{"compound": "cotunnite (PbCl2)", "space_group": "Pnma", "measured": "band gap = 4.88 eV (orthorhombic, 298 K)", "method": "HSE06", "theoretical band-gap energy [eV]": 4.8}
{"compound": "MoVTe4", "space_group": "P-6m2", "system": "-1.5% biaxial strain in the (0001) plane", "method": "PBEsol", "largest local spin magnetic moment μ_spin [μ_B]": 0.961}
{"compound": "ordered Si0.5Ge0.5", "space_group": "No. 187", "system": "+1.6% uniaxial strain along [11-20], other dimensions held", "method": "PET-OMat-S (machine-learned potential)", "strain energy [meV atom⁻¹]": 2.361, "uniaxial stress (+ tensile, − compressive) [GPa]": 2.176}
{"compound": "ordered Ge0.25Si0.75", "space_group": "No. 156", "system": "+2.4% biaxial strain in the (0001) plane", "method": "PBEsol", "strain energy [meV atom⁻¹]": 15.23, "average in-plane stress (tensile positive) [GPa]": 4.722}
{"compound": "Au3CuSn2", "space_group": "Immm", "method": "PET-OMAD-S (machine-learned potential)", "lowest Γ-point phonon frequency excluding acoustic modes (imaginary reported as negative) [cm⁻¹]": 20.25}
{"compound": "N3Nb2Zr", "space_group": "No. 71", "system": "+1.2% biaxial strain in the (100) plane", "method": "r2SCAN", "theoretical band-gap energy [eV]": 0.0}
{"compound": "GeMoSi3Ti3", "space_group": "No. 6", "method": "PBEsol", "smallest first-neighbour distance of titanium [Å]": 2.507, "distance from Ti to its farthest first-shell neighbor [Å]": 2.961}
{"compound": "In3P2Sb", "space_group": "No. 156", "method": "PBEsol", "lowest Γ-point phonon frequency excluding acoustic modes (imaginary reported as negative) [cm⁻¹]": 32.16}
{"compound": "marcasite-type OsP2", "system": "+1.6% uniaxial strain along [010]", "measured": "unstrained OsP2 (Pnnm): band gap = 1.13 eV (powder, 298 K, diffuse reflectance)", "method": "GW (G0W0@PBE)", "theoretical band-gap energy [eV]": 0.9}
{"compound": "Bi8Cu2La4Ni", "space_group": "No. 121", "method": "PBE", "magnetic moment [μ_B/atom]": 0.0}
{"compound": "tetragonal Si2W", "space_group": "No. 139", "system": "-1.5% biaxial strain in the (100) plane, other dimensions held", "method": "revPBE", "near-Fermi-level density of states (DOS, window half-width ≈ 0.2 eV) [states/eV per atom]": 0.084, "strain energy [meV atom⁻¹]": 11.26, "average in-plane stress (tensile positive) [GPa]": -9.026}
{"compound": "wurtzite InN", "space_group": "P63mc", "system": "+0.8% uniaxial strain along [0001]", "method": "GFN1-xTB (tight binding)", "strain energy [meV atom⁻¹]": 0.339, "uniaxial stress (+ tensile, − compressive) [GPa]": 0.785}
{"compound": "ordered Sn0.5Ge0.5S2", "space_group": "No. 164", "system": "on the lattice of SnGeSe4", "method": "HSEsol", "theoretical band-gap energy [eV]": 1.1}
{"compound": "Ba2NbO6Ti", "space_group": "No. 123", "system": "+2% biaxial strain in the (110) plane, other dimensions held", "method": "LDA", "near-Fermi-level density of states (DOS, window half-width ≈ 0.2 eV) [states/eV per atom]": 0.200, "strain energy [meV atom⁻¹]": 14.09, "average in-plane stress (tensile positive) [GPa]": 8.336}
{"compound": "Cd2CuGaSe4", "space_group": "No. 121", "method": "PBE", "lattice parameter a [Å]": 5.908, "unit cell dimension c [Å]": 11.97, "ρ [g/cm³]": 5.356, "mean distance to the closest neighbouring atom [Å]": 2.521}
{"compound": "As2Co2TiZr", "space_group": "No. 115", "method": "r2SCAN", "harmonic mean of the directional hole effective masses [m0]": 1.071}
{"compound": "FeS4Sb", "space_group": "No. 8", "system": "+2.25% shear strain between [010] and [001]", "method": "PBE+D3(BJ)", "magnetic moment [μ_B/atom]": 0.0}
{"compound": "4H-Ge", "system": "-3% biaxial strain in the (0001) plane", "measured": "unstrained Ge (4-layer polytype, P63/mmc): a = 3.99, c = 13.107 Å (powder X-ray diffraction refinement); unstrained Ge (Fd-3m): density = 5.36 g/cm³ (298 K)", "method": "PBE", "lattice parameter a [Å]": 3.951, "unit cell dimension c [Å]": 13.49, "ρ [g/cm³]": 5.291, "mean distance to the closest neighbouring atom [Å]": 2.445, "smallest first-neighbour distance of germanium [Å]": 2.445, "distance from Ge to its farthest first-shell neighbor [Å]": 2.502}
{"compound": "B4 MgO", "measured": "MgO (phase not stated): Young's modulus = 310 GPa (single crystal, 298 K, whisker, along whisker axis); MgO (rock salt, Fm-3m): shear modulus = 130.3 GPa (single crystal, 300 K, Brillouin light scattering with XRD)", "method": "SevenNet-0 (machine-learned potential)", "polycrystalline shear modulus in the Voigt-Reuss-Hill approximation [GPa]": 43.49, "Hill-averaged Young's modulus [GPa]": 115.1, "elastic stiffness coefficient c11 [GPa]": 179.0, "elastic stiffness coefficient c12 [GPa]": 90.52, "elastic stiffness coefficient c13 [GPa]": 81.96, "elastic stiffness coefficient c33 [GPa]": 129.2}
{"compound": "SeSn", "system": "nanosheet", "method": "WC", "remark": "doubtful", "E_vac − E_CBM [eV]": 4.0}
{"compound": "CuRh", "space_group": "No. 187", "method": "LDA", "remark": "without LO-TO splitting", "highest Γ-point phonon frequency [cm⁻¹]": 273}
{"compound": "AlLaO3", "space_group": "No. 140", "method": "LDA (VWN)", "remark": "doubtful: it includes the strain energy of another functional's geometry", "structural energy difference relative to the R-3c form [meV atom⁻¹]": -0.11}
{"compound": "ilmenite-type MgSnO3", "space_group": "R-3", "method": "revPBE", "average electron effective mass [m0]": 0.27}
{"compound": "Cu2GaO4Sc", "space_group": "No. 164", "system": "-3% biaxial strain in the (0001) plane", "method": "PBE", "average electron effective mass [m0]": 0.47}